Calculated properties

With PBE, we obtain for RuPdSi4 (R-3m) (+1% biaxial strain in the (0001) plane) a volume of 15.8 Å³/atom.
Calculations on SrRuO3 (I4/mcm) (-1.2% uniaxial strain along [110]) with LDA yield a mean transverse strain of 0.397 %.
With r2SCAN, we obtain for ordered Si0.5Ge0.5 (I-4m2, tetragonal) a density of states within about 0.2 eV of the Fermi level of 0.342 states/eV per atom and a mean Fermi velocity of 13.63 10⁵ m/s.
With PBE, we obtain for Co3Cu2 intermetallic (P3m1, trigonal) (+2% biaxial strain in the (0001) plane) a volume of 11.6 Å³/atom.
With HSE06@PBE, we obtain for Na3Cl2F (I4/mmm, tetragonal) a calculated band gap of 6.36 eV.
With PET-OMat-S+D3(BJ) (machine-learned potential), we obtain for 2H-InAs (-1% biaxial strain in the (0001) plane) a volume of 28.2 Å³/atom. In the lab, unstrained InAs (F-43m) shows a volume of 27.79 Å³/atom (diffraction).
Calculations on K2SeBr6 (Fm-3m, cubic) (+1% uniaxial strain along [110]) with LDA yield an energy relative to the unstrained cell of 0.196 meV/atom and a uniaxial stress, positive in tension of 0.247 GPa.
Calculations on ordered Mg0.2Cd0.4Zn0.4O (R3m, rhombohedral) with MACE-MPA-0 (machine-learned potential) yield a bulk modulus of 103 GPa.
Calculations on GaAl2PAs2 (Cm, monoclinic) with GFN1-xTB (tight binding) yield an elastic Debye temperature of 345.2 K.
With LDA+U, we obtain for ordered Sn0.5Si0.5O2 (P63mc, hexagonal) (remark: doubtful) a hole mass (harmonic mean over directions) of 2.288 m_e.
Calculations on ordered Si1.5Ge0.5C (P3m1, trigonal) with PET-OMat-S (machine-learned potential) yield an elastic constant C44 of 43.51 GPa.
With GFN1-xTB (tight binding), we obtain for ordered MoS1.5Se0.5 (R3m, rhombohedral) (remark: doubtful: it relaxed to a cell whose proportions differ from the given one's by over 8%) a volume of 18.3 Å³/atom.
Calculations on Li2CuP (Fm-3m) with PBEsol yield a volume of 11.9 Å³/atom. As measured, Li2CuP (P-3m1) has a volume of 13.68 Å³/atom (diffraction).
Calculations on NaSr2SiCl (P4mm) with r2SCAN+D3(BJ) yield a density of states within about 0.2 eV of the Fermi level of 0.228 states/eV per atom.
Calculations on the niobium molybdenum nitride NbMo2N3 (P-6m2, hexagonal) with PBEsol yield a density of states within about 0.4 eV of the Fermi level of 0.425 states/eV per atom.
With LDA, we obtain for Tl3AsSe2S (Cm, monoclinic) a calculated band gap of 0.28 eV.
With PBEsol, we obtain for the zirconium nitride ZrN (Fm-3m, cubic) (on the lattice of TiN) an elastic constant C44 of 126.3 GPa, a Poisson's ratio (Hill average) of 0.330, a longitudinal speed of sound in a polycrystal of 10.37 km/s, a transverse speed of sound in a polycrystal of 5.230 km/s and an elastic Debye temperature of 830.6 K. Experiment gives unstrained ZrN (B1, Fm-3m) a Debye temperature of 515 K (calorimetric, computed per mole of metal atoms, not per mole of all atoms, low-temperature specific heat).
Calculations on Mg2SnGeO6 (R3) (-2% biaxial strain in the (11-20) plane) with PBE+D3(BJ) yield a mean electron mass of 0.32 m_e.
With PBE+D3, we obtain for ordered Sn0.125Si0.875C (P3m1, trigonal) (-1% uniaxial strain along [0001]) a calculated band gap of 1.05 eV.
With PBEsol, we obtain for HfSiO4 (P2, monoclinic) (+1.5% shear strain between [001] and [010]) an energy relative to the unstrained cell of 0.139 meV/atom and a shear stress of 0.185 GPa.
Calculations on In3P2As (Imm2, orthorhombic) with PET-OMat-S (machine-learned potential) yield a lowest optical phonon at the zone centre (negative if imaginary) of 57.91 cm⁻¹.
Calculations on Bi2O2Se (I4/mmm) with HSE06@PBE yield a calculated smallest direct gap of 2.245 eV.
With PET-MAD-S 1.6 (machine-learned potential), we obtain for the aluminum antimonide AlSb (F-43m, cubic) an energy of formation of -0.26 eV/atom. Experiment gives it a formation enthalpy of -50.2 kJ/mol (cubic, 298 K).
With r2SCAN+D4, we obtain for the magnesium gallium aluminum selenide MgGaAlSe4 (I-4, tetragonal) a lowest optical phonon at the zone centre (negative if imaginary) of 83.68 cm⁻¹, a mean electronic relative permittivity of 5.396, a long-wavelength refractive index (mean over directions) of 2.323 and a birefringence (extraordinary less ordinary index) of 0.054.